DFT results

When Cu2YCaGe2 [P-3m1] is calculated with r2SCAN+SOC, the density of states within about 0.2 eV of the Fermi level is 0.472 states/eV per atom. We ran TM on NiYMg2 [Cmcm] and found that its density of states within about 0.2 eV of the Fermi level is 0.618 states/eV per atom. When the Al(Ge) defect in Rh5Mg2B2Ge [P4/mbm] (site fraction 1/4) is calculated with PBEsol, the substitution energy is -0.69 eV. When the neutral V(Zn) defect in ZnLaPS [R-3m] (periodic cell with 32 atoms) is calculated with r2SCAN+D3(BJ) (remark: doubtful: the moment doesn't fit the electron count, so bands are partly filled on this k-mesh), the net spin moment of the cell is 1.53 μB and the largest spin moment on one atom is 0.154 μB. When a neutral O interstitial in CuZn15 [P-6m2] (48-atom cell) is calculated with SOGGA, the density of states within about 0.4 eV of the Fermi level is 0.200 states/eV per atom. When the neutral N(i) defect in NbHf4N4 [I4/m] (periodic cell with 36 atoms) is calculated with r2SCAN, the largest shift of a host atom is 0.079 Å. When Au3Co2Hf3 [P-62m] is calculated with PBEsol, the lowest optical phonon at the zone centre (negative if imaginary) is 74.78 cm⁻¹. When a freestanding sheet of CaI2 [R-3m] (4L) is calculated with HSE06+D3, the mean distance to the nearest neighbour is 3.145 Å, the height between the outermost atoms is 25.21 Å and the mean spacing of the layers is 7.229 Å. We ran r2SCAN+SOC on a Bi dopant on an Al site in A15 Mo3Al [Pm-3n] (1 of 8 replaced) and found that its density of states within about 0.4 eV of the Fermi level is 0.465 states/eV per atom. When ZrNb2Mo2 [Cmcm] is calculated with LDA, the density of states within about 0.2 eV of the Fermi level is 1.129 states/eV per atom. We ran PBEsol on the Sr(Ca) defect in Al3CaGe [P1] (site fraction 1/5) and found that its substitution energy is -0.17 eV. We ran HSEsol on a (001)-oriented film of NiAgO2 (film thickness ~7 Å, plane indexed on the ordered lattice, Cu replacing the outermost Ag atoms) (remark: doubtful: this k-mesh is coarse for a metal) and found that its work function is 5.61 eV. We ran HSE12s on the neutral V(Si) defect (next to 6 Au and 3 Y) in AuYSi [P31m] (periodic cell with 27 atoms) and found that its density of states within about 0.4 eV of the Fermi level is 0.240 states/eV per atom. When SrO2 (I4/mmm) is measured, the formation enthalpy is -633.4 kJ/mol (298 K). When SrO2 [Cmcm] is calculated with r2SCAN+D3(BJ), the formation energy is -2.08 eV/atom. We ran WC on the Ta(Ti) defect in cubic Laves phase Cr2Ti (site fraction 1/8) (remark: doubtful: it includes the strain energy of another functional's geometry) and found that its substitution energy is -0.18 eV. We ran SOGGA on Fe5Ge [P-3m1] and found that its density of states within about 0.4 eV of the Fermi level is 0.840 states/eV per atom, its spin polarisation near the Fermi level is -21.06 % and its largest spin moment on one atom is 2.467 μB. When the (010) surface of Au3Ag4 [Immm] (8.2 Å film) is calculated with r2SCAN, the mean distance to the nearest neighbour is 2.866 Å, the distance between the film's outermost nuclei is 6.214 Å and the shortest distance between two atoms is 2.849 Å. We ran r2SCAN on the neutral Se(Ag) defect in AgY4SeS2 [P2/m] (periodic cell with 32 atoms) and found that its density of states within about 0.4 eV of the Fermi level is 0.467 states/eV per atom. When In3Pt2 [P-3m1] is calculated with optB88-vdW, the density of states within about 0.4 eV of the Fermi level is 0.274 states/eV per atom. We ran r2SCAN on a (311) slab of bcc Cr (5.5 Å thick film) and found that its density of states within about 0.2 eV of the Fermi level is 0.930 states/eV per atom. We ran PBEsol on NiCoLaAs2 [I-4m2] and found that its volume is 16.7 Å³/atom. Experiment gives MoSSe (P3m1) an optical gap of 1.68 eV (film, 1 layer, photoluminescence). When a freestanding sheet of MoSSe [Pmma] (2L) is calculated with r2SCAN+rVV10, the calculated band gap is 1.37 eV. We ran PBEsol on the neutral N(i) defect in AgTi2ZrN [P4/mmm] (relative to the pure elements, supercell of 30 atoms) and found that its formation energy is -2.85 eV. When substitutional vanadium on the W site (site 2 of 2) in ordered Ta0.5Nb0.5WSe4 [P3m1] (site fraction 1/8) is calculated with rVV10, the substitution energy is -0.39 eV.